First-principles data

| compound | space group | functional | remark | computed electronic band gap [eV] | lab value |
|---|---|---|---|---|---|
| K2BaPu3O12 | P-1 | HSE06 | - | 2.75 | - |
| ScNiIrSi2 | I-4m2 | HSE06 | - | 0.00 | - |
| K3SmAs2S8 | C2/c | HSE06 | 4f levels left out | 2.76 | band gap 2.2 eV (UV/vis/NIR spectroscopy) |
| CrAm6Si2S14 | P3 | r2SCAN | - | 0.00 | - |
| monoclinic ZrO2 | - | GW (G0W0 from r2SCAN) | - | 5.58 | band gap 5.5 eV |
| NaRaPO4 | P3m1 | HSE06 | - | 6.10 | - |
| Rh2CrGa | Fm-3m | r2SCAN | - | 0.00 | - |
| ordered Mg0.5Cd0.5GeAs2 | I-4 | GW (G0W0 from r2SCAN) | - | 1.20 | - |
| Li2LaAcSi2 | P-3m1 | HSE06 | - | 0.00 | - |
| PdIn6Sn2 | Amm2 | HSE06 | - | 0.00 | - |
| RbY(TeO3)2 | Pnma | HSE06 | - | 4.29 | - |
| Cs2PaCl2F4 | C2/m | HSE06 | - | 3.59 | - |
| Sb2Te3 | C2/m | HSE06 | - | 0.58 | Sb2Te3 (tetradymite, R-3m): band gap 0.3 eV (298 K) |
| La2CuIrO6 | C2/m | r2SCAN | - | 0.22 | - |
| NaCo2As3O10 | P-1 | HSE06 | - | 3.51 | - |
| Cs2CuSe2 | C2/m | HSE06 | - | 0.00 | - |